{"formula": "pyrite-type RhSe2", "sg": "Pa-3", "xc": "AM05", "net spin moment [Bohr magnetons per atom]": 0.00}
{"formula": "orthorhombic europium(III) fluoride", "xc": "PBEsol", "spin moment per Eu atom [μB]": 5.91}
{"formula": "Hg3Cs2S4", "sg": "Ibam, No. 72", "case": "r2SCAN+rVV10 optimized structure", "xc": "HSE06", "calculated energy band gap [eV]": 2.91, "experimental value": "band gap 2.8 eV"}
{"formula": "zinc-blende ZnSe", "sg": "F-43m", "xc": "optB86b-vdW", "elastic constant C33 [GPa]": 82.8, "elastic constant C44 [GPa]": 37.6, "elastic constant C66 [GPa]": 37.6, "experimental value": "C44 44.1 GPa (298 K)"}
{"formula": "Mg2GeSe4", "sg": "Pnma, No. 62", "xc": "HSE06", "formation energy from the elements [eV atom⁻¹]": -0.96}
{"formula": "antifluorite magnesium stannide", "sg": "Fm-3m, No. 225", "xc": "SCAN", "atomic volume [Å^3/atom]": 25.3, "experimental value": "volume 25.80 Å³/atom (diffraction)"}
{"formula": "chalcopyrite copper iron sulfide", "case": "geometry optimized with r2SCAN", "xc": "r2SCANh", "calculated energy band gap [eV]": 1.31, "experimental value": "band gap 0.53 eV (chalcopyrite)"}
{"formula": "InGdBa2Se5", "sg": "Cmc21, No. 36", "xc": "HSE06+D3", "atomic volume [Å^3/atom]": 28.5, "experimental value": "volume 29.57 Å³/atom (153 K, diffraction)"}
{"formula": "MnNa2Ge2Se6", "sg": "I4/mcm, No. 140", "xc": "r2SCAN0", "calculated energy band gap [eV]": 3.58, "experimental value": "optical gap 1.93 eV (an indirect gap, at an unstated temperature, by UV-vis-NIR spectroscopy)"}
{"formula": "MgO (magnesium oxide)", "sg": "Fm-3m, No. 225", "case": "geometry optimized with r2SCAN", "xc": "B3LYP", "calculated smallest direct band-gap energy E_g,dir [eV]": 7.06, "experimental value": "band gap 7.77 eV"}
{"formula": "B1 silver chloride", "xc": "PBE", "formation energy from the elements [eV atom⁻¹]": -0.44, "experimental value": "formation enthalpy -127.1 kJ/mol (298 K)"}
{"formula": "L12 Fe3Pt", "sg": "Pm-3m", "xc": "rVV10", "lattice parameter a [angstrom]": 3.756, "experimental value": "a = 3.727 Å"}